First-principles data

We ran HSEsol on the hexagonal Hf4InC2Sb(11-20) surface (P-6m2, hexagonal) (6.7 Å film) and found that its computed bandgap is 0.0 eV.
When the tetragonal Ag9Cu(1 0 1) surface (P4/mmm, tetragonal) (11.3 Å film) is calculated with HSEsol, the computed bandgap is 0.0 eV.
We ran r²SCAN on the tetragonal MnNi2(0 0 1) surface (I4_1/amd, tetragonal) (10.8 Å film) and found that its computed bandgap is 0.0 eV.
When tetragonal SrScSn (P4/nmm, tetragonal) is calculated with HSE06, the computed bandgap is 0.0 eV.
We ran r²SCAN on the orthorhombic NiGe(0 0 1) surface (11.5 Å film) and found that its computed bandgap is 0.0 eV.
When a nanosheet of monoclinic CdMn2Br6 (C2/m, monoclinic) (1 layer) is calculated with rev-vdW-DF2, the computed bandgap is 1.5 eV.
We ran HSE06+D3(BJ) on VPt4S3Se7 (Cm) and found that its computed bandgap is 0.0 eV.
We ran GGA-PBEsol on a (100)-oriented slab of BaIn3Bi (about 7 Å thick, with Al for the outermost In) and found that its computed bandgap is 0.0 eV.
We ran GGA-PBEsol on the tetragonal Ag3AsS4(1 0 0) surface (I-42m, tetragonal) (5.6 Å film) and found that its computed bandgap is 1.4 eV.
We ran HSE06 on triclinic KInP (P-1, triclinic) and found that its computed bandgap is 1.1 eV.
We ran PBEsol+DMFT on the tetragonal TaNbIn(1 0 0) surface (I4mm, tetragonal) (3.5 Å film) and found that its computed bandgap is 0.0 eV.
We ran HSE06 on orthorhombic WCoRh7 (Fmm2, orthorhombic) and found that its computed bandgap is 0.0 eV.
We ran HISS on monoclinic MnGeO3 (C2/c, monoclinic) (remark: not the ground state) and found that its computed bandgap is 3.4 eV.
When a nanosheet of monoclinic MoVS3Se (Cm, monoclinic) (2 layers) is calculated with rVV10, the computed bandgap is 0.0 eV.
We ran r²SCAN on the orthorhombic Au6Ag5In(0 0 1) surface (Immm, orthorhombic) (12.2 Å film) and found that its computed bandgap is 0.0 eV.
When the tetragonal Fe2CoNi4(1 1 0) surface (I4/mmm, tetragonal) (8.7 Å film) is calculated with BEEF-vdW, the computed bandgap is 0.0 eV.
We ran HISS on PdNiGe2 (P21/m) and found that its computed bandgap is 0.0 eV.
When ScTiNi (Pnma) is calculated with HISS, the computed bandgap is 0.0 eV.
We ran r²SCAN on orthorhombic CaMg5Ag2 (Immm, orthorhombic) and found that its computed bandgap is 0.0 eV.
We ran HSE06 on tetragonal AgIn5Sb (I4mm, tetragonal) and found that its computed bandgap is 0.0 eV.
When the rhombohedral Cu2Ni3Ge2(10-11) surface (R-3m, rhombohedral) (10.1 Å film) is calculated with HSE06, the computed bandgap is 0.0 eV.
When the (10-10) surface of SrPt2CuSi2 (P-3m1) (7.2 Å film) is calculated with HSEsol, the computed bandgap is 0.0 eV.
When Mn2AlB2 MAB phase is calculated with GGA-PBEsol, the computed bandgap is 0.0 eV. In the lab, it shows a band gap of 0 eV (metallic, no gap).
When a nanosheet of monoclinic SnSb3Te6 (Cm, monoclinic) (1 layer) is calculated with LDA, the computed bandgap is 0.0 eV.